With r²SCAN-L, we obtain for V3Ir3Ge2Si [P-62m] an electronic density of states near the Fermi level (within about 0.2 eV) of 0.578 states/eV per atom, a spin polarization near the Fermi level of 32.52 % and a largest single-site spin moment (m_max) of 1.660 Bohr magnetons.

Calculations on N6Sr [P21/m, No. 11] (+1% axial strain in the [100] direction) with r2SCAN yield a largest Sr–ligand distance in the first coordination shell of 2.954 Å and an average transverse strain of -0.258 %.

With BEEF-vdW, we obtain for Ga5Sc4Sr [P4/mmm, No. 123] a formation energy per atom of -0.52 eV/atom.

As measured, AlGeMn (P4/nmm) has an ordered moment of 1.4 μB (powder, for Mn, neutron diffraction). Calculations on AlGeMn [Pmmn, No. 59] (parallel spin alignment) with PBEsol yield an electronic density of states near the Fermi level (within about 0.4 eV) of 0.571 states/eV per atom, a spin polarization near the Fermi level of -40.43 % and a largest single-site spin moment (m_max) of 1.709 Bohr magnetons.

With r2SCAN, we obtain for Mo6Ta5W [Immm, No. 71] a formation energy per atom of -0.19 eV/atom.

With MACE-MPA-0 (machine-learned potential), we obtain for Co4IrTa [F-43m, No. 216] (+1.5% (001) biaxial strain) a volume per atom of 12.7 A^3/atom.

With r²SCAN+rVV10, we obtain for Ni2Ag2In5Bi [P3m1] a formation energy per atom of 0.00 eV/atom.

Calculations on CsHg2InTe4 [I222, No. 23] with PBEsol yield a bulk modulus K of 14 GPa.

With AM05, we obtain for BiPSe3 [P21/m, No. 11] (lattice fixed to that of BiAsSe3) an electron effective mass of 0.15 m_e.

With PBEsol, we obtain for CoFe4Ni2 [Fmm2, No. 42] (+2% (001) biaxial strain) a magnetization M of 1.86 μ_B/atom.

In the lab, Ce2Zn17 (R-3m) shows a band gap of 0 eV (a metal, no gap). Calculations on Ce2Zn17 [R-3m, No. 166] with PBEsol+SOC yield a calculated electronic band gap of 0.00 eV.

Calculations on Bi3SbO2S4 [Cm] (at 6 GPa) with r2SCAN yield a unit cell dimension a of 10.59 Å, a b lattice parameter of 3.817 Å, a c of 10.57 Å, a density of 7.455 g/cc, an avg. NN distance rNN of 2.403 Å and a shortest bond length from O to its first coordination sphere of 2.193 Å.